Simulation summary

According to HSE06, TiIrSi2 (space group Pmc21) has an atomic volume of 14.0 Å3/atom.

According to r2SCAN, K2NiF4-type Ba2ZrO4 ((001) plane strained biaxially by -4.5%) has an atomic volume of 16.0 Å3/atom. As measured, unstrained Ba2ZrO4 (I4/mmm) has a volume of 17.16 Å³/atom (diffraction).

According to PBEsol, AlRhPdZn (space group Imm2) has an atomic volume of 13.4 Å3/atom.

At the r2SCAN+D4 level, MgCd3S4 (space group P-43m) shows an atomic volume of 24.4 Å3/atom.

According to PBEsol, AlBiO4 (space group Cmmm) has an atomic volume of 11.2 Å3/atom.

At the LDA level, PdAu4Sn (space group C2/m) (+1.5% biaxial strain in the (010) plane) shows an atomic volume of 17.3 Å3/atom.

According to PBEsol, Al2CO (aluminum monoxycarbide) (space group P-4m2) has an atomic volume of 11.1 Å3/atom.

According to PBEsol, RbHS (space group Cmcm) (+1% biaxial strain in the (001) plane) has an atomic volume of 25.2 Å3/atom.

According to r2SCAN, β-HgS (space group F-43m) has an atomic volume of 26.2 Å3/atom. As measured, it has a volume of 25.05 Å³/atom (diffraction).

According to GAM, BaSrLaRuO6 (space group R3) (remark: not the ground state) has an atomic volume of 15.9 Å3/atom.

According to HSE06, Zr3Si (space group Pm-3n) has an atomic volume of 19.9 Å3/atom.

At the r2SCAN level, BaCaAuSb (space group F-43m) shows an atomic volume of 31.0 Å3/atom.

At the r2SCAN level, ZnCN2 (zinc cyanamide) (space group I-42d) (-1% uniaxial strain parallel to [110]) shows an atomic volume of 13.0 Å3/atom. When unstrained ZnCN2 (I-42d) is measured, the volume is 13.16 Å³/atom (293 K, diffraction).

At the r2SCAN level, rutile-type ruthenium(IV) oxide ((001) plane strained biaxially by -0.75%) shows an atomic volume of 10.3 Å3/atom. In the lab, unstrained RuO2 (P42/mnm) shows a volume of 10.45 Å³/atom (diffraction).

At the PBEsol level, palmierite-type barium orthovanadate (+1.5% uniaxial strain parallel to [1-100]) shows an atomic volume of 15.6 Å3/atom. In the lab, unstrained Ba3V2O8 (R-3m) shows a volume of 15.88 Å³/atom (diffraction).

According to r2SCAN, Cd3ZnSe4 (space group Amm2) has an atomic volume of 27.2 Å3/atom.

At the PBEsol level, MgPd2Ag3 (space group P6/mmm) shows an atomic volume of 18.1 Å3/atom.

At the PBEsol level, Zr4Si3GeTe2Se2 (space group Fmm2) shows an atomic volume of 19.6 Å3/atom.

According to Stillinger-Weber (force field), Zn2Cd4SeTe5 (space group P3m1) (+3% biaxial strain in the (0001) plane) has an atomic volume of 32.1 Å3/atom.

At the r2SCAN level, Ti3Sn (space group Pm-3m) (+0.8% biaxial strain in the (001) plane) shows an atomic volume of 18.0 Å3/atom.

At the PBEsol level, TiAl5 (space group Cm) shows an atomic volume of 16.0 Å3/atom.

At the r2SCAN+rVV10 level, LiLuNiSn (space group F-43m) shows an atomic volume of 16.3 Å3/atom.

According to HSE06+D3(BJ), Al2Cl2IBr3 (space group P1) has an atomic volume of 26.4 Å3/atom.

According to MACE-MPA-0 (machine-learned potential), Cs2KRbCa4Sb4 (space group I4mm) (-1% uniaxial strain along [100]) has an atomic volume of 40.9 Å3/atom.

According to r2SCAN, Cd2Hg2ZnS5 (space group R3m) has an atomic volume of 24.4 Å3/atom.

According to r2SCAN+rVV10, TiIr2 (space group Cmmm) has an atomic volume of 14.4 Å3/atom.

According to PET-OMAD-S (machine-learned potential), BaAl2Se2Te2 (space group Cccm) (+1% uniaxial strain parallel to [100]) has an atomic volume of 31.6 Å3/atom.

According to r2SCAN, Zn2HfO4 (space group C2/m) has an atomic volume of 12.7 Å3/atom.

According to HISS, Tc2As3P5 (space group P1) has an atomic volume of 16.7 Å3/atom.

According to rMS-RPBEl, ZrWFe2 (space group P4/mmm) has an atomic volume of 14.7 Å3/atom.

According to r2SCAN, Ca4Nb2S9 (space group P63/m) has an atomic volume of 24.6 Å3/atom.

According to r2SCAN, CaMn2As2 (space group P-3m1) (remark: not the ground state) has an atomic volume of 22.5 Å3/atom.